DFT results

Q: What does LDA give for Ge4Si7C [P3m1] (-0.75% biaxial strain in the (0001) plane)?
A: The volume is 19 Å³/atom.

Task: estimate the MACE-MPA-0 (machine-learned potential) result for Sr2ZrBiO6 [P21/c] (+0.75% uniaxial strain along [010]).
Answer: volume 15 Å³/atom

Task: estimate the LDA result for TaMnNiRh [I-4m2].
Answer: net moment 0.0 μB/atom

Q: What does HSE06 give for coesite (silicon(IV) oxide)?
A: The calculated smallest direct gap is 7.841 eV.
Measurements on SiO2 (P42/mnm) find an optical gap of 8.75 eV (single crystal, 290 K, optical absorption threshold).